DFT results

zinc-blende SiGe(1 1 0), 9.8 Å film with H-terminated surfaces by r2SCAN → ionisation energy 4.63 eV
ZnCd3Se2S2 in Pm by PBEsol → mixing enthalpy with respect to Pmn21 Zn₂SeS and Pmn21 Cd₂SeS 16.59 meV per atom
intermetallic TaW(0 1 0) in Cmmm, thickness t = 6.9 Å by PBE → N(E) within ~0.2 eV of EF 0.941 states/eV per atom
In₄P₃As in R3m, gallium atom occupying an indium lattice site (site 4 of 4), sublattice concentration 1/16 by PBE → theoretical HOMO-LUMO gap 0.051 eV, theoretical largest Eg near the Fermi energy 0.376 eV
L10 NiPt by LDA → N(E) within ~0.4 eV of EF 1.546 states/eV per atom, spin polarisation near the Fermi level -39.37 %, maximum atom-resolved spin moment 0.724 μB; vs expt.: Ni0.5Pt0.5 (alloy, Fm-3m): ordered moment = 0.28 μB (for Ni, magnetic diffuse neutron scattering)
Ba2SrCaSn4O12 in I4/mmm by LDA (remark: doubtful) → mh* (harmonic average over directions) 1.004 m_0
YAuZn4 in P6/mmm, Ag substituting for Au, 25% Ag by PBE → N(E) within ~0.4 eV of EF 0.427 states/eV per atom
t-Te by PBE → V/N 34.6 Å3/atom; vs expt.: volume = 34.00 Å³/atom (diffraction)